DFT results

Compound, Symmetry, System, measured, Functional, Volume per atom [Å³ per atom]
Sc2AlGaO6, Cm, -, -, PET-OMat-S (machine-learned potential), 11.3
Ba2ZnN2, #139, "(100) biaxial strain, ε = -1%", unstrained Ba2ZnN2 (I4/mmm): volume = 22.51 Å³/atom (diffraction), MACE-MPA-0 (machine-learned potential), 22.6
GaAs, P4/mmm, -, GaAs (F-43m): volume = 22.59 Å³/atom (diffraction), DFT (PBE), 20.3
Ba2Cu3O4Cl2, #139, -, volume = 19.10 Å³/atom (diffraction), DFT (LDA), 18.1